{"formula": "Ti8P2Sb5As", "sg": "Fmm2", "xc": "DFT (PBEsol)", "atomic volume [Å3/atom]": 19}
{"formula": "tetragonal Li2PbCrO4", "sg": "No. 121", "xc": "DFT (PBEsol)", "atomic volume [Å3/atom]": 12}
{"formula": "Cd3HgSe4", "sg": "R3m", "xc": "DFT (PBEsol)", "atomic volume [Å3/atom]": 28}
{"formula": "tetragonal ordered MgS0.5Se0.5", "sg": "No. 122", "xc": "vdW-DF2", "atomic volume [Å3/atom]": 26}
{"formula": "hexagonal CrSi2", "case": "-1.5% biaxial strain parallel to (0001)", "xc": "hybrid DFT (HSE06)", "atomic volume [Å3/atom]": 11, "measured": "unstrained CrSi2 (P6422): volume = 12.02 Å³/atom (diffraction)"}
{"formula": "In4SeS", "sg": "R-3m", "xc": "DFT (PBEsol)", "atomic volume [Å3/atom]": 25}
{"formula": "C16H20S2", "sg": "P-1", "xc": "vdW-DF3-opt2", "atomic volume [Å3/atom]": 9}
{"formula": "triclinic Cd3GeO4", "sg": "No. 1", "xc": "DFT (PBEsol)", "atomic volume [Å3/atom]": 16}
{"formula": "trigonal Sc2Ti3N4", "sg": "No. 164", "xc": "DFT (r2SCAN)", "atomic volume [Å3/atom]": 11}
{"formula": "orthorhombic Ni5PdGe3", "sg": "No. 38", "xc": "DFT (PBEsol)", "atomic volume [Å3/atom]": 12}
{"formula": "TiSnS2Se2", "sg": "Cm", "xc": "rVV10", "atomic volume [Å3/atom]": 24}
{"formula": "orthorhombic Ga2Al2AsSb3", "sg": "No. 25", "case": "Pm atomic arrangement", "xc": "DFT (r2SCAN)", "atomic volume [Å3/atom]": 28}
{"formula": "orthorhombic MoRu2Al6", "sg": "No. 69", "xc": "DFT (r2SCAN)", "atomic volume [Å3/atom]": 14}
{"formula": "trigonal FeCoRuGe", "sg": "No. 156", "case": "P3m1 ordering, 33% unlike pairs", "xc": "PET-OMat-S (machine-learned potential)", "atomic volume [Å3/atom]": 13}
{"formula": "monoclinic FeNiSe4", "sg": "No. 14", "xc": "hybrid DFT (HSE06)", "remark": "doubtful", "atomic volume [Å3/atom]": 18}
{"formula": "tetragonal YNi2P2", "sg": "No. 129", "xc": "SevenNet-l3i5 (machine-learned potential)", "atomic volume [Å3/atom]": 14}
{"formula": "Mn2N", "sg": "Pbcn", "case": "spins alternating (100) planes", "xc": "DFT (PBEsol)", "atomic volume [Å3/atom]": 9}
{"formula": "La2Au2AlInGa4", "sg": "Pmm2", "xc": "MACE-MPA-0 (machine-learned potential)", "atomic volume [Å3/atom]": 22}
{"formula": "orthorhombic Hf4N", "sg": "No. 64", "case": "pressurized to 5 GPa", "xc": "MACE-MPA-0 (machine-learned potential)", "atomic volume [Å3/atom]": 18}
{"formula": "InGaP2", "sg": "P3m1", "case": "+1.5% biaxial strain in the (0001) plane", "xc": "DFT (PBEsol)", "atomic volume [Å3/atom]": 23}
{"formula": "trigonal InAl3N2P2", "sg": "No. 156", "xc": "DFT (r2SCAN)", "atomic volume [Å3/atom]": 16}
{"formula": "orthorhombic Pb2ZnSSe2", "sg": "No. 36", "xc": "DFT (r2SCAN)", "atomic volume [Å3/atom]": 28}
{"formula": "cubic VN", "xc": "MACE-MPA-0 (machine-learned potential)", "atomic volume [Å3/atom]": 8, "measured": "volume = 8.82 Å³/atom (293 K, diffraction)"}
{"formula": "BiSe2", "sg": "P-1", "case": "at 3 GPa", "xc": "PET-OMat-S+D3(BJ) (machine-learned potential)", "atomic volume [Å3/atom]": 26}
{"formula": "rhombohedral Ta2Al3Ti2", "sg": "No. 166", "xc": "OFR2", "atomic volume [Å3/atom]": 16}
{"formula": "rhombohedral TiZrCN", "sg": "No. 160", "case": "uniaxially strained by -1.6% along [1-100]", "xc": "DFT (r2SCAN)", "atomic volume [Å3/atom]": 11}
{"formula": "rhombohedral LaY2B6", "sg": "No. 166", "case": "+1% biaxial strain parallel to (0001)", "xc": "PET-OMat-S (machine-learned potential)", "atomic volume [Å3/atom]": 13}
{"formula": "Cd2Sn2SiO8", "sg": "C2/m", "xc": "DFT (r2SCAN)", "atomic volume [Å3/atom]": 13}
{"formula": "Ti3NbW2Ag2", "sg": "Pmm2", "case": "at 3 GPa", "xc": "hybrid DFT (HSE06)", "atomic volume [Å3/atom]": 16}
{"formula": "monoclinic Cu4MnSi2S7", "sg": "No. 5", "xc": "MACE-MPA-0 (machine-learned potential)", "atomic volume [Å3/atom]": 18}
{"formula": "tetragonal Cu3NbS4", "sg": "No. 121", "xc": "DFT (PBEsol)", "atomic volume [Å3/atom]": 18, "measured": "Cu3NbS4 (P-43m): volume = 20.80 Å³/atom (294 K, diffraction)"}
{"formula": "tetragonal Zr3In2Ga", "sg": "No. 123", "case": "uniaxially strained by -0.75% along [100]", "xc": "DFT (PBEsol)", "atomic volume [Å3/atom]": 20}